compound & space group & case & method & calculated smallest direct gap [eV] & experimental value \\
\hline
tetragonal lead titanate & - & - & r2SCAN & 3.295 & - \\
orthorhombic boron nitride (BN) & No. 42 & at 3 gigapascals & HSE06 & 5.895 & BN (hexagonal (h-BN), P63/mmc): smallest direct gap = 6.4 eV (film, 300 K, photocurrent spectroscopy) \\
PbSb2Te4 & - & sheet & PBE & 1.067 & - \\
rhombohedral ordered Na0.5Li0.5BiO3 & No. 146 & - & r2SCAN & 0.911 & - \\
ordered W0.5Mo0.5O3 & - & ultrathin sheet & GLLB-SC & 3.643 & - \\
α-quartz GeO2 & P3121 & - & HSEsol & 5.098 & band gap = 6.6 eV (hexagonal, quartz type) \\
tetragonal CaTiO3 & I4/mcm & +0.75% uniaxial strain along [100] & r2SCAN & 2.676 & unstrained CaTiO3 (orthorhombic perovskite, Pnma): smallest direct gap = 3.5 eV (Gamma-Gamma, approximate) \\
tetragonal SrCaGaTaO6 & No. 82 & +1.2% equibiaxial strain in (001) & rev-vdW-DF2 & 4.248 & - \\